Calculated properties

CrB in Cmcm, +3% shear strain between [001] and [010]
functional: AM05
density of electronic states g(E) within roughly 0.2 eV on either side of the Fermi level: 0.669 states/eV per atom
mean Fermi velocity ⟨vF⟩: 3.400 10⁵ m/s
energy difference ΔE with respect to the unstrained lattice: 5.587 meV/atom
shearing stress (τ): 7.303 GPa

NaAuCl4 in C2/c, #15
functional: hybrid DFT (HSE06)
calculated band gap: 2.91 eV

Sc2FeAl4Sn2 in I4/mmm, #139
functional: MACE-MPA-0 (machine-learned potential)
formation enthalpy: -0.45 eV/atom

W2Mo2Ni in P1, -0.75% biaxial strain in the (001) plane
functional: PET-OMat-S (machine-learned potential)
cell volume per atom: 15.1 Å^3/atom

TiAu2 in I4/mmm, #139, +1.5% biaxial strain in the (110) plane, other dimensions held
functional: AM05
calculated band gap: 0.00 eV

Mg7Sn in Fm-3m, +2% biaxial strain in the (001) plane
functional: DFT (r2SCAN)
cell volume per atom: 22.9 Å^3/atom

Cr2MoMnO8 in Cm
functional: DFT (r2SCAN)
formation enthalpy: -2.08 eV/atom

ordered In0.5Ga0.5Sb in P4/mmm, #123, +1% uniaxial strain along [110]
functional: DFT (LDA)
calculated band gap: 0.00 eV
expt.: unstrained In0.5Ga0.5Sb (alloy, F-43m): band gap 0.43 eV

SrPdZnAs2 in I-4m2, #119
functional: hybrid DFT (HSE06)
density of electronic states g(E) within roughly 0.2 eV on either side of the Fermi level: 0.356 states/eV per atom

ordered Ge3Sn0.5Si1.5C3 in Pm, #6, +2% biaxial strain in the (001) plane
functional: TASK
directional harmonic mean hole mass ⟨1/mh*⟩⁻¹: 0.348 m0

W2SeTe3 in Pm, +0.75% biaxial strain in the (001) plane
functional: rev-vdW-DF2
density of electronic states g(E) within roughly 0.2 eV on either side of the Fermi level: 0.235 states/eV per atom
energy difference ΔE with respect to the unstrained lattice: 1.369 meV/atom
average in-plane stress (tensile positive): 1.210 GPa

CaBe2Ge2-type YIr2Si2
functional: DFT-PBEsol
density of electronic states g(E) within roughly 0.2 eV on either side of the Fermi level: 0.499 states/eV per atom

Fe6Pt5Ni in Immm, +1% biaxial strain in the (100) plane
functional: SevenNet-0 (machine-learned potential)
cell volume per atom: 13.6 Å^3/atom

Si in Pm-3m, started as Pm-3m
functional: DFT (LDA)
cell volume per atom: 15.7 Å^3/atom
expt.: Si (Fd-3m): volume 20.02 Å³/atom (298 K, diffraction)

RhNi7 in Fm-3m, #225, -2.4% biaxial strain in the (001) plane
functional: hybrid DFT (HSE06)
density of electronic states g(E) within roughly 0.2 eV on either side of the Fermi level: 0.340 states/eV per atom
degree of spin polarisation around EF: -29.57 %
maximum atom-resolved spin moment: 1.174 μ_B

Cd2YPt in Cmcm, #63
functional: DFT (r2SCAN)
formation enthalpy: -0.72 eV/atom